Calculated properties

[CAM-B3LYP] hexagonal diamond elemental silicon in P6₃/mmc, +1.5% biaxial strain parallel to (0001), zero out-of-plane strain: calculated E_gap = 3.74 eV [observed: unstrained Si (4-layer polytype, P63/mmc): band gap 1.2 eV (optical transmission)]
[PBEsol+D3] InAl4SbAs4 in Imm2, +1% biaxial strain in the (001) plane: calculated E_gap = 0.90 eV
[r²SCAN] HgPb2I4 in C2/m: calculated E_gap = 2.33 eV
[PBE0] beryllia (BeO) in Pm-3n, under 10 GPa: calculated E_gap = 8.02 eV [observed: BeO (P63mc) at ambient pressure: band gap 10.59 eV (ground-state structure, not zinc-blende; at Γ)]
[HSEsol+SOC] Ge3S3Se2Te in P3m1, on the lattice of Hf3S3Se2Te: calculated E_gap = 0.00 eV
[GLLB-SC] wurtzite-stannite Cu₂CdSiSe₄, ε = +3% along [010], all other strain components zero: calculated E_gap = 1.42 eV
[HSE] RbAgSe in P6₃/mmc: calculated E_gap = 1.04 eV
[GGA-PBEsol] Pb₃SnS₄ in R-3m: calculated E_gap = 0.00 eV